| Crystal | Symmetry | System | Functional | Remark | Result | measured |
|---|---|---|---|---|---|---|
| InGa2B2As5 | Cm, #8 | - | HISS | - | theoretical largest spacing between adjacent energy levels near the Fermi level 0.401 eV; theoretical HOMO-LUMO energy gap ΔEHL 0.401 eV | - |
| MgHgSe2 | Pmn21 | neutral Se vacancy (next to 3 Hg and 1 Mg), 32-atom cell | HSE06 | - | theoretical largest spacing between adjacent energy levels near the Fermi level 1.829 eV; theoretical HOMO-LUMO energy gap ΔEHL 1.829 eV | - |
| RbNa2AcI6 | R3, #146 | - | HSE06 | - | theoretical largest spacing between adjacent energy levels near the Fermi level 4.874 eV; theoretical HOMO-LUMO energy gap ΔEHL 4.874 eV | - |
| LiNb3O8 | Cm, #8 | Pb substituting for Li, 1/4 substitution | HSE06 | doubtful: the moment doesn't fit the electron count, so bands are partly filled on this k-mesh | theoretical largest spacing between adjacent energy levels near the Fermi level 2.245 eV; theoretical HOMO-LUMO energy gap ΔEHL 0.000 eV; total magnetic moment per cell 0.506 Bohr magnetons; largest atomic spin magnetic moment 0.130 Bohr magnetons | undoped LiNb3O8 (P21/c): band gap 3.89 eV (powder, optical absorption edge) |
| Si8C7Ge | F-43m, #216 | neutral C self-interstitial, supercell of 64 atoms | HSE06 | - | theoretical largest spacing between adjacent energy levels near the Fermi level 0.516 eV; theoretical HOMO-LUMO energy gap ΔEHL 0.516 eV; total magnetic moment per cell 2 Bohr magnetons; largest atomic spin magnetic moment 0.307 Bohr magnetons | - |
| Mg2Cd3Se3Te2 | Cm, #8 | neutral Cd-on-Te antisite defect (next to 1 Cd and 3 Mg), supercell of 30 atoms | HSE06 | doubtful: a hybrid seldom loses a moment, so this one has probably kept a false state from its start | theoretical largest spacing between adjacent energy levels near the Fermi level 0.705 eV; theoretical HOMO-LUMO energy gap ΔEHL 0.214 eV; total magnetic moment per cell 0.000 Bohr magnetons; largest atomic spin magnetic moment 0.046 Bohr magnetons | - |
| BaSr2ZnF8 | P2/m, #10 | neutral F vacancy (4-fold site), supercell of 36 atoms | r2SCAN | - | theoretical largest spacing between adjacent energy levels near the Fermi level 3.749 eV; theoretical HOMO-LUMO energy gap ΔEHL 1.036 eV | - |
| InGa2AlP4 | Pmm2, #25 | Mg substituting for In, 1/4 substitution | HSE06 | - | theoretical largest spacing between adjacent energy levels near the Fermi level 2.068 eV; theoretical HOMO-LUMO energy gap ΔEHL 0.000 eV | - |
| Cs2CdS2 | Ibam, #72 | Ga substituting for Cd, 1/6 substitution | HSE06 | - | theoretical largest spacing between adjacent energy levels near the Fermi level 2.449 eV; theoretical HOMO-LUMO energy gap ΔEHL 0.492 eV; total magnetic moment per cell 1 Bohr magnetons; largest atomic spin magnetic moment 0.240 Bohr magnetons | - |
| Fe3Al2Si3 | P-1, #2 | - | HSE06 | - | theoretical largest spacing between adjacent energy levels near the Fermi level 1.065 eV; theoretical HOMO-LUMO energy gap ΔEHL 1.065 eV | band gap 0.18 eV (polycrystal, Arrhenius plot of resistivity) |
| MnC4N6 | P4_2/mnm, #136 | - | PBEsol | not the ground state | theoretical largest spacing between adjacent energy levels near the Fermi level 1.160 eV; theoretical HOMO-LUMO energy gap ΔEHL 1.160 eV | - |
| SrHfO3 | Cmcm, #63 | - | r2SCAN+D3(BJ) | - | theoretical largest spacing between adjacent energy levels near the Fermi level 4.600 eV; theoretical HOMO-LUMO energy gap ΔEHL 4.600 eV | SrHfO3 (cubic perovskite, Pm-3m): band gap 6.1 eV |
| Sc3Ga3Al2N8 | P-4, #81 | neutral Ga-on-Sc antisite defect (site 1 of 2), supercell of 32 atoms | HSE06 | - | theoretical largest spacing between adjacent energy levels near the Fermi level 4.063 eV; theoretical HOMO-LUMO energy gap ΔEHL 4.063 eV | - |
| Sr2TeI2 | P-3m1, #164 | - | DD-r2SCANH | - | theoretical largest spacing between adjacent energy levels near the Fermi level 4.546 eV; theoretical HOMO-LUMO energy gap ΔEHL 4.546 eV | - |
| SnSi7C8 | Fmm2, #42 | P substituting for C (site 2 of 4), 6.25% P-doped | GFN1-xTB (tight binding) | - | theoretical largest spacing between adjacent energy levels near the Fermi level 1.439 eV; theoretical HOMO-LUMO energy gap ΔEHL 0.000 eV | - |
| ZnO | R3m, #160 | neutral Zn vacancy (site 1 of 4), supercell of 32 atoms | DSH | doubtful | theoretical largest spacing between adjacent energy levels near the Fermi level 1.655 eV | undoped ZnO (P63mc): band gap 3.2 eV (bulk) |